Computed values

At the r²SCAN level, ScZr4Ti3Fe16 in R3m shows a largest atom-resolved magnetic moment of 2.53 Bohr magnetons, a saturation magnetic polarisation J_s of 0.94 T and a magnitude of the spin polarization at the Fermi level of 2 %. According to r2SCAN+rVV10, Ti5Te6 in P-3m1 (remark: the magnetic order is undecided) has a largest atom-resolved magnetic moment of 1.05 Bohr magnetons, a saturation magnetic polarisation J_s of 0.01 T and a magnitude of the spin polarization at the Fermi level of 1 %. According to r2SCAN+rVV10, NbCo2CdP3 in Pm (remark: the magnetic order is undecided) has a largest atom-resolved magnetic moment of 0.33 Bohr magnetons, a saturation magnetic polarisation J_s of 0.04 T, a magnitude of the spin polarization at the Fermi level of 19 % and an energy change from FM to the most stable non-FM ordering of 0.0 meV per magnetic atom. When KFeO2 (Pbca) is measured, the ordered moment is 3.91 μB (for Fe, neutron powder diffraction). At the r2SCAN+U level, potassium ferrite in P2_12_12_1 shows a largest atom-resolved magnetic moment of 3.68 Bohr magnetons, a saturation magnetic polarisation J_s of 0.00 T and an energy change from FM to the most stable non-FM ordering of -307 meV per magnetic atom.